## Ni
PBEsol results
elastic stiffness constant C12: 186.0 GPa
elastic stiffness constant C44: 153.3 GPa
largest single-site spin moment (m_max): 0.659 Bohr magnetons
Voigt-Reuss-Hill Poisson ratio ν_VRH: 0.294
aggregate compressional wave velocity V_P: 6.356 km/s
isotropic aggregate V_S: 3.436 km/s
expt.: C12 = 154.9 GPa (single crystal, 300 K), C44 = 123.5 GPa (single crystal, 298 K), ordered moment = 0.6 μB (fcc, for Ni, 0 K, neutron diffraction), Poisson's ratio = 0.31 (293 K), longitudinal speed of sound = 5.63 km/s (293 K, isotropic solid), transverse speed of sound = 2.96 km/s (polycrystal, 293 K)

## bcc Fe (#229), started as bcc
PBEsol results
elastic stiffness constant C12: 177.5 GPa
elastic stiffness constant C44: 131.6 GPa
largest single-site spin moment (m_max): 2.135 Bohr magnetons
expt.: C12 = 135 GPa (single crystal, 293 K), C44 = 116 GPa (α (ferrite), single crystal), ordered moment = 2.2 μB (bcc, for Fe, 0 K, neutron diffraction)

## Co (Fm-3m)
LDA results
elastic stiffness constant C12: 209.9 GPa
elastic stiffness constant C44: 180.2 GPa
largest single-site spin moment (m_max): 1.642 Bohr magnetons
Voigt-Reuss-Hill Poisson ratio ν_VRH: 0.289
aggregate compressional wave velocity V_P: 6.659 km/s
isotropic aggregate V_S: 3.625 km/s
expt.: C12 = 160 GPa (298 K), C44 = 92 GPa (298 K), Poisson's ratio = 0.337 (β (fcc), 298 K); Co (P63/mmc): longitudinal speed of sound = 5.732 km/s, transverse speed of sound = 3000 m/s; Co (cubic close-packed (fcc), nanocrystalline, Fm-3m): ordered moment = 1.8 μB (film, 21.6 nm, for Co, 300 K, SQUID magnetometry)